Computed values

* rock-salt InP [Fm-3m]: revTPSS volume 20.6 Å³/atom; vs experimental value: InP (F-43m): volume 25.27 Å³/atom (diffraction)